Simulation summary

## Zr$_{2}$P$_{3}$I$_{3}$ (Pm, no. 6)
PET-OMat-S (machine-learned potential) results
remark: doubtful: it includes the strain energy of another functional's geometry
formation energy per atom: -0.52 eV per atom

## AlInMnNi (P4/mmm), +3% biaxial strain in the (001) plane
DFT (PBEsol) results
theoretical E$_{gap}$: 0.00 eV

## WC-type NbN, +1% uniaxial strain along [0001]
DFT (LDA) results
remark: without LO-TO splitting
ω$_{max}$(Γ): 544 cm⁻¹

## Sc3In2Ga3 (P-6m2)
DFT (PBEsol) results
electronic DOS in a window of about ±0.2 eV centered on the Fermi energy: 0.832 states/eV per atom

## α-quartz SiO2 (P3121)
BKS (force field) results
V/N: 12.7 Å³ per atom
experimental value: volume 12.56 Å³/atom (diffraction)

## Li$_{2}$ZnTiH$_{8}$ (P$\bar{1}$, no. 2)
PW91 results
remark: doubtful: it includes the strain energy of another functional's geometry
formation energy per atom: -0.18 eV per atom

## willemite-II Si3N4 (I-43d), +1% uniaxial strain along [111]
DFT (r2SCAN) results
V/N: 9.6 Å³ per atom
experimental value: unstrained Si3N4 (P63/m): volume 10.39 Å³/atom (200 K, diffraction)

## TaNbSb$_{2}$O$_{10}$ (Pm, no. 6), +2.4% biaxial strain in the (001) plane
HSE06@PBE results
theoretical E$_{gap}$: 2.14 eV

## VSnS4 (P2/m), +3% biaxial strain in the (100) plane, other dimensions held
PBE+D3(BJ) results
electronic DOS in a window of about ±0.2 eV centered on the Fermi energy: 0.509 states/eV per atom
spin polarisation in the vicinity of the Fermi level: 60.15 %
maximum site-projected spin moment: 0.849 Bohr magnetons
strain energy per atom: 17.03 meV atom⁻¹
average in-plane stress (σ$_{xx}$ + σ$_{yy}$)/2 (tensile > 0): 4.549 GPa

## Sn$_{5}$Ge$_{2}$Si$_{5}$ (P3m1, no. 156)
PET-OMat-S (machine-learned potential) results
V/N: 26.9 Å³ per atom

## MoSeTe, nanosheet
WC results
theoretical E$_{gap}$: 1.26 eV

## CdSnO$_{2}$ (P4mm, no. 99), at 3 GPa
DFT (LDA) results
remark: doubtful: the gap is so narrow that the bands may be crossed or inverted
theoretical minimum vertical band gap: 0.954 eV

## Zr12MnCoTe4 (P-62m), +3% biaxial strain in the (0001) plane
AM05 results
electronic DOS in a window of about ±0.4 eV centered on the Fermi energy: 0.768 states/eV per atom

## FeYAsS (P4/nmm, no. 129), spins alternating (110) planes
WC results
electronic DOS in a window of about ±0.4 eV centered on the Fermi energy: 0.513 states/eV per atom
maximum site-projected spin moment: 2.288 Bohr magnetons

## GeSn$_{5}$ (P3m1, no. 156), -1.5% uniaxial strain along [0001]
RPBE results
electronic DOS in a window of about ±0.2 eV centered on the Fermi energy: 0.092 states/eV per atom
strain energy per atom: 1.640 meV atom⁻¹
σ (uniaxial, tension positive): -1.003 GPa

## SrMn$_{2}$V$_{2}$O$_{8}$ (R$\bar{3}$, no. 148)
DFT (r2SCAN) results
magnetic moment: 0.00 μB per atom

## half-Heusler ErNiBi (F-43m)
DFT (PBEsol) results
electronic DOS in a window of about ±0.2 eV centered on the Fermi energy: 1.785 states/eV per atom
avg. Fermi velocity v$_{F}$: 0.996 10⁵ m/s
spin polarisation in the vicinity of the Fermi level: -82.01 %
maximum site-projected spin moment: 2.596 Bohr magnetons

## Hf$_{3}$Co$_{3}$Ge$_{2}$Si (P$\bar{6}$, no. 174), on the lattice of Ti3Co3Ge2Si
DFT (PBEsol) results
density of states at the Fermi level: 0.679 states/eV per atom

## CoAl$_{2}$ (Cmmm, no. 65), at 15 GPa
DFT (LDA) results
electronic DOS in a window of about ±0.2 eV centered on the Fermi energy: 0.381 states/eV per atom

## double perovskite Cs2AgGaBr6 (Fm-3m)
DFT (LDA) results
V/N: 29.0 Å³ per atom

## ZrSiO$_{4}$ (P$\bar{4}$2$_{1}$m, no. 113)
DFT (PBEsol) results
formation energy per atom: -3.00 eV per atom
experimental value: ZrSiO4 (zircon, I41/amd): formation enthalpy -2034.2 kJ/mol (298 K)

## SiGe (Pm, no. 6), +0.8% uniaxial strain along [010]
DFT (PBE) results
remark: doubtful: the gap is so narrow that the bands may be inverted
electron effective mass m*: 0.14 m0

## Zr$_{2}$TiWSi$_{4}$ (Pmm2, no. 25)
DFT (LDA) results
electronic DOS in a window of about ±0.2 eV centered on the Fermi energy: 0.442 states/eV per atom

## BaSrFeBiO$_{6}$ (F$\bar{4}$3m, no. 216), at 8 GPa
DFT (PBEsol) results
remark: not the ground state; doubtful
electronic DOS in a window of about ±0.2 eV centered on the Fermi energy: 0.235 states/eV per atom
spin polarisation in the vicinity of the Fermi level: -82.58 %

## Mg2Zn3O5 (Cm), +0.5% uniaxial strain along [100]
rigid-ion Morse (force field) results
V/N: 11.9 Å³ per atom

## LaMnO3 (R-3c), spins ferromagnetic
PBE+U results
maximum site-projected spin moment: 3.872 Bohr magnetons
experimental value: LaMnO3 (Pnma): ordered moment 3.7 μB (for Mn)

## Ni (Cmcm, no. 63)
DFT (LDA) results
density of states at the Fermi level: 1.713 states/eV per atom
avg. Fermi velocity v$_{F}$: 2.173 10⁵ m/s
spin polarisation in the vicinity of the Fermi level: -75.53 %
maximum site-projected spin moment: 0.631 Bohr magnetons
experimental value: Ni (Fm-3m): ordered moment 0.62 μB (for Ni, neutron scattering)

## MgAl$_{2}$O$_{4}$ (R3m, no. 160), -0.5% biaxial strain in the (0001) plane
PET-MAD-S 1.6 (machine-learned potential) results
strain energy per atom: 0.659 meV atom⁻¹
average in-plane stress (σ$_{xx}$ + σ$_{yy}$)/2 (tensile > 0): -2.264 GPa

## zincblende BSb
MACE-MPA-0+D3(BJ) (machine-learned potential) results
V/N: 18.3 Å³ per atom

## Hg$_{5}$SeTe$_{4}$ (Cm, no. 8), +1% biaxial strain in the (001) plane, other dimensions held
PET-OMat-S+D3(BJ) (machine-learned potential) results
strain energy per atom: 1.928 meV atom⁻¹
average in-plane stress (σ$_{xx}$ + σ$_{yy}$)/2 (tensile > 0): 0.885 GPa

## Hf$_{2}$ZrSiO$_{8}$ (P2, no. 3)
MACE-MPA-0 (machine-learned potential) results
formation energy per atom: -3.34 eV per atom

## BaSrSi4 (P2/m)
DFT (LDA) results
remark: without LO-TO splitting
ω$_{max}$(Γ): 421 cm⁻¹